[r²SCAN+rVV10] KH2Cl3 in Imm2: volume = 22.2 Å³ per atom
[r²SCAN+rVV10] NiAs-type titanium monoselenide: volume = 17.7 Å³ per atom [experiment: volume = 17.06 Å³/atom (diffraction)]
[r²SCAN+D4] bromine nitrate (NO3Br) in P21/m: volume = 17.6 Å³ per atom
[r²SCAN+rVV10] BaAu2(SO4)4 in I422: volume = 15.7 Å³ per atom
[r2SCAN meta-GGA] ThRhGa in P-62m: volume = 20.3 Å³ per atom
[r2SCAN meta-GGA] Li7Pb5 in P4/mmm: volume = 21.1 Å³ per atom
[DFT (PBEsol)] ThZrB4 in P6/mmm: volume = 11.6 Å³ per atom
[r2SCAN meta-GGA] ZnGeN2 in I-42d: volume = 11.3 Å³ per atom [experiment: ZnGeN2 (Pna21): volume = 11.40 Å³/atom (diffraction)]